According to BEEF-vdW, AgLi8 [I4/mmm, tetragonal] has a V/N of 18.3 Å3/atom.
According to r²SCAN, NiGeO3 [R32] (R32 order with 88% unlike pairs) (remark: not the ground state) has a hole effective mass (harmonic mean over directions) of 1.982 m0, a maximum local spin moment of 1.662 μ_B and an energy per atom referenced to the R-3-ordered phase with 25% unlike pairs of 62.82 meV/atom.
At the GGA-PBEsol level, In3B2As2Sb3 [Cm, monoclinic] shows a V/N of 24.6 Å3/atom.
At the GGA-PBEsol level, ScBi2SeS3Cl [Cm, monoclinic] (biaxially strained by -0.75% in the (001) plane) (remark: doubtful: it relaxed to a cell whose proportions differ from the given one's by over 8%) shows a V/N of 22.7 Å3/atom.
At the r²SCAN level, Rh8Cu [I4/mmm] (at 8 GPa) shows an a-axis lattice constant of 7.961 Å, a lattice parameter c of 3.759 Å, a theoretical density of 12.36 g/cm³, a mean distance to the closest neighbouring atom of 2.647 Å, a min. Rh–1NN distance of 2.645 Å and a first-shell Rh bond distance (max.) of 2.665 Å.
At the PET-OMAD-S (machine-learned potential) level, Au4Ga3Pb3 [P3m1, trigonal] shows an elastic stiffness c44 of 13.81 GPa, a Poisson's ratio from the Hill-averaged bulk and shear moduli of 0.415, an isotropic aggregate V_P of 2.714 km/s, a transverse elastic wave velocity in the polycrystal of 1.036 km/s and an elastic Debye temperature θ_D of 123.9 K.
According to r²SCAN, VMo3B4 [P-1, triclinic] has a V/N of 10.0 Å3/atom.
According to DFT-LDA, Ru3Ga [Fm-3m] has a net magnetization of 0.29 μ_B/atom.
At the r²SCAN+D3(BJ) level, C18H10Cl2 [P-1, triclinic] (P = 3 GPa) shows a V/N of 9.0 Å3/atom. In experiments on C18H10Cl2 (P-1) at ambient pressure, the volume is 10.80 Å³/atom (293 K, diffraction).
At the DFT-LDA level, TaNiTe5 [Cmcm] shows a formation energy per atom of -0.22 eV atom⁻¹.
According to MACE-MPA-0 (machine-learned potential), B19 TiPd (-1% strain applied along the [001] axis) has a total energy per atom referenced to zero strain of 0.768 meV/atom and a uniaxial stress σ (positive in tension) of -1.571 GPa.
According to HSE, ScGaB2O6 [R-3] (on the lattice of LuScB2O6) has a mean distance to the closest neighbouring atom of 1.552 Å and a mean distance d_avg of the 6 nearest atoms from the Ga site of 2.101 Å.
According to GGA-PBEsol, In2AlSe4 [I-4, tetragonal] (biaxially strained by -1.5% in the (001) plane) has a N(E) within ~0.2 eV of E_F of 0.331 states/eV per atom, a total energy per atom referenced to zero strain of 0.756 meV/atom and an average in-plane stress (σ_xx + σ_yy)/2 (tensile > 0) of -0.275 GPa.
According to DFT-LDA, CdZn5Se4Te2 [P31m, trigonal] has a hole effective mass (harmonic mean over directions) of 0.213 m0.
According to r²SCAN, TaNb2Si3Ge3 [C2] has a theoretical density of 8.066 g/cm³, a mean distance to the closest neighbouring atom of 2.617 Å, an a-axis lattice constant of 4.883 Å, a b-axis length of 8.456 Å, a lattice parameter c of 6.670 Å and a β angle of the conventional unit cell of 90.00 deg.
At the GGA-PBEsol level, Li7Pt2 [P-31m, trigonal] shows a lowest optical-branch frequency at the BZ center (negative for an imaginary mode) of 74.81 cm⁻¹.
According to DFT-LDA, CoPdS2 [P-6m2, hexagonal] has a V/N of 14.4 Å3/atom.
According to HSE03, mercuric telluride (HgTe) [P3221, trigonal] (-3.6% axial strain along [0001] at fixed cross-section) has a computed bandgap energy of 0.98 eV. In experiments on unstrained HgTe (zincblende, F-43m), the band gap is 0.0 eV (298 K, zero-gap, direct).
According to GGA-PBEsol, Ba4Al6O12Se [I-43m, cubic] has a Poisson's ratio from the Hill-averaged bulk and shear moduli of 0.306, an isotropic aggregate V_P of 5.993 km/s, a transverse elastic wave velocity in the polycrystal of 3.167 km/s and an elastic Debye temperature θ_D of 396.5 K.
According to GGA-PBEsol, Au2TlInS4 [P2221, orthorhombic] has a N(E) within ~0.4 eV of E_F of 0.208 states/eV per atom.
According to bond-order (force field), sphalerite-type cadmium(II) selenide has a V/N of 27.6 Å3/atom. Measurements on CdSe (P63mc) find a volume of 28.05 Å³/atom (diffraction).
At the r²SCAN level, ZrCrSb [Pnma, orthorhombic] (+0.8% strain applied along the [010] axis) shows a first-shell Cr bond distance (max.) of 3.314 Å and a mean transverse strain ε_trans of -0.284 %.
According to HSE, TiCo2Sn [P4/mmm, tetragonal] (biaxially strained by -1% in the (001) plane) (remark: doubtful) has a net magnetization of 0.51 μ_B/atom. When unstrained TiCo2Sn (Fm-3m) is measured, the saturation moment per atom is 0.49 μB.
At the r²SCAN level, PdTi2Te4 [C2/m, monoclinic] shows a N(E) within ~0.2 eV of E_F of 0.514 states/eV per atom.
According to EAM (force field), Co3Pd5 [P4/mmm] has a bulk modulus K of 197 GPa.
According to rVV10, C16H16N2S4 [P-1, triclinic] (P = 4 GPa) has an electron band mass of 1.60 m0.
At the MACE-MPA-0 (machine-learned potential) level, Hf4Fe3Co [P4/mmm, tetragonal] shows a G_VRH of 78.77 GPa, a modulus of elasticity (Hill average) of 200.0 GPa, an elastic stiffness c11 of 263.7 GPa, an elastic stiffness c12 of 88.91 GPa, an elastic stiffness c13 of 85.70 GPa and an elastic stiffness c33 of 252.6 GPa.
According to r²SCAN, CBrN [Pmmn, orthorhombic] ((010)-plane biaxial strain: +1.6%, cell clamped out of plane) has a computed bandgap energy of 5.53 eV.
At the DSH level, carbon disulphide (CS2) [Cmce, orthorhombic] (biaxially strained by +3% in the (010) plane) shows a computed bandgap energy of 6.09 eV.
According to r²SCAN, PuIn3 [P4/mmm, tetragonal] (biaxially strained by +2.4% in the (001) plane) (remark: not the ground state) has a N(E) within ~0.4 eV of E_F of 0.930 states/eV per atom and a maximum local spin moment of 5.227 μ_B.
According to DFT-LDA, PdNi5 [P-62m] (on the lattice of MnNi5) has a net magnetization of 0.58 μ_B/atom.
At the GGA-PBEsol level, germanium monoselenide (GeSe) [P63/mmc, hexagonal] (biaxially strained by -2.4% in the (10-10) plane) shows a V/N of 21.2 Å3/atom. When unstrained GeSe (Pnma) is measured, the volume is 22.91 Å³/atom (diffraction).